HfSnS2Se2, sheet, +3% biaxial strain in its plane
functional: DFT-r2SCAN
calculated bandgap: 0.44 eV

Zr₂PtNiSn₂ (R3m), uniaxial strain ε = +1.5% along [1-100]
functional: DFT-PBE
calculated bandgap: 0.62 eV

InGaAlSb₃ (P3m1), uniaxial strain ε = +2% along [1-100]
functional: DFT-PBE
calculated bandgap: 0.00 eV

rhombohedral BaTiO₃, ε_biax = -1.6% in the (10-10) plane
functional: WC
calculated bandgap: 1.86 eV
experiment: BaTiO3 (P4mm): band gap 3.3 eV (n-type)

Ge4SSe3 (Pm), at 3 GPa
functional: DFT-HSE06
calculated bandgap: 0.94 eV
experiment: GeS0.25Se0.75 (alloy, Pnma): band gap 1.27 eV (nanostructure, diffuse reflectance)

CsSbF₆ (R-3)
functional: revPBE+D3(BJ)
calculated bandgap: 5.38 eV

wurtzite ZnSe
functional: GW (G₀W₀@PBE)
calculated bandgap: 2.34 eV
experiment: band gap 2.8 eV (wurtzite, 0 K, direct)

Ca₂SbI (P3m1)
functional: PBEsol+D3(BJ)
calculated bandgap: 1.46 eV